Task: estimate the rVV10 result for In2ZrF6 [P-3m1] (-2.4% biaxial strain in the (0001) plane).
Answer: volume 17 Å³/atom

When unstrained AlAs (F-43m) is measured, the volume is 22.67 Å³/atom (diffraction).
Q: What does GGA-PBEsol give for B3 aluminum arsenide (biaxial ε∥ = -0.75%, (001) plane)?
A: The volume is 23 Å³/atom.

Q: What does HSE06 give for ordered Sn0.5Ge0.25Si0.25 [C2] ([100] axis strained uniaxially by -1.2%)?
A: The volume is 27 Å³/atom.

Task: estimate the MACE-MPA-0 (machine-learned potential) result for AlTi5 [P-6m2] (at 10 GPa).
Answer: volume 16 Å³/atom

Q: What does SevenNet-0+D3(BJ) (machine-learned potential) give for BaMgS2O8 [R-3]?
A: The volume is 13 Å³/atom.

Experimentally, TaC (Fm-3m) has a volume of 11.04 Å³/atom (diffraction).
Q: What does HSE06 give for tantalum carbide (TaC) [P-62m]?
A: The volume is 12 Å³/atom.

Task: estimate the HISS result for AgGeSb [P63mc] (remark: doubtful: it relaxed to a cell whose proportions differ from the given one's by over 8%).
Answer: volume 24 Å³/atom

Task: estimate the r²SCAN result for Zn2SSe [P-4m2].
Answer: volume 21 Å³/atom

Task: estimate the GGA-PBEsol result for Hg5Zn2S7 [I-4m2].
Answer: volume 23 Å³/atom

Q: What does PBEsol+D3(BJ) give for Li2BaSe2 [P-3m1]?
A: The volume is 24 Å³/atom.

Q: What does vdW-DF2 give for SrAu2Ga [R-3m] (remark: doubtful: it relaxed to a cell whose proportions differ from the given one's by over 8%)?
A: The volume is 27 Å³/atom.

Task: estimate the r²SCAN result for La3SnN [Pm-3m].
Answer: volume 27 Å³/atom